DFT results

## C10H4N4S4 (P21/c, no. 14), pressure: 6 GPa
HSE06+D3 results
mean atomic volume: 10.5 Å3/atom
expt.: C10H4N4S4 (P21/c) at ambient pressure: volume 13.06 Å³/atom (291 K, diffraction)

## LaLuAsBi (R3m, no. 160), ε_biax = +3% in the (0001) plane
PET-OMAD-S (machine-learned potential) results
mean atomic volume: 29.2 Å3/atom

## C10H18Br2N4Te2Sn (P-1, no. 2)
r2SCAN+D3(BJ) results
mean atomic volume: 12.0 Å3/atom

## CdPbSe2 (P63mc, no. 186), ε_[11-20] = -3%, uniaxial
DFT-r2SCAN results
mean atomic volume: 30.2 Å3/atom

## PtSnVSe6 (P3m1, no. 156)
rev-vdW-DF2 results
mean atomic volume: 22.5 Å3/atom

## Co3MoW2 (Pmm2, no. 25), pressure: 1.5 GPa
DFT-HSE06 results
mean atomic volume: 12.8 Å3/atom

## AlFe4VSi2 (R3m, no. 160), ε_[0001] = -2.4%, uniaxial
CHGNet 0.3.0 (machine-learned potential) results
mean atomic volume: 11.0 Å3/atom

## Y4AsP2Sb (Cmmm, no. 65)
DFT-r2SCAN results
mean atomic volume: 25.1 Å3/atom

## monoclinic TaInO4
mBEEF results
mean atomic volume: 12.2 Å3/atom
expt.: volume 11.98 Å³/atom (diffraction)

## Pt3Pd9Hf2Sc2 (C2/m, no. 12)
DFT-r2SCAN results
mean atomic volume: 15.8 Å3/atom

## NbTi3CN2 (Imm2, no. 44)
DFT-r2SCAN results
mean atomic volume: 11.4 Å3/atom

## Nb7C2N5 (Immm, no. 71), Immm-ordered, unlike-pair fraction 48%
MACE-MPA-0 (machine-learned potential) results
mean atomic volume: 11.2 Å3/atom